Simulation summary

Formula & Space group & Case & Theory & Remark & Result & experimental value \\
\hline
Ag$_5$Cu$_3$ & I4mm, No. 107 & (100) surface plane, 7.9-Å-thick slab & PBEsol & - & surface energy per unit area 1.3 J/m² & - \\
antifluorite Mg$_2$Si & - & W replacing Mg, 1 of 32 replaced & r2SCAN & - & cell length a 6.315 Å; doped-site bond distance d$_{avg}$, averaged over the 4 nearest neighbours 2.593 Å; relative change in volume per atom -1.105 % & - \\
Mg$_{10}$NiRh$_7$Bi$_2$ & I4/mmm, No. 139 & well-separated dopants & r2SCAN & - & electronic DOS in a window of about ±0.4 eV centered on the Fermi energy 0.448 states/eV per atom & - \\
Tl$_3$PO$_4$ & P6$_3$, No. 173 & Ge replacing P, 1 of 4 replaced & r2SCAN+SOC & - & substitution energy 4.6 eV & - \\
CoGe & Pnma, No. 62 & (001) surface plane, 12.1-Å-thick slab & HSE06 & - & vacuum work function 4.5 eV & - \\
CoNi3Cu2 & Pmn21 & (100) surface, 3.7 Å film & r2SCAN & doubtful & near-E$_F$ spin polarization -56.86 % & - \\
CuAl$_2$O$_4$ spinel & - & Nb replacing Al, 1 of 8 replaced & PBEsol & - & substitution energy 0.0 eV & - \\
alpha-NaSbS$_2$ & - & (001) surface plane, 14.2-Å-thick slab & HSE06 & - & calculated band gap 1.4 eV & NaSbS2 (C2/c): optical gap 1.73 eV (at room temperature, by diffuse reflectance, on a powder) \\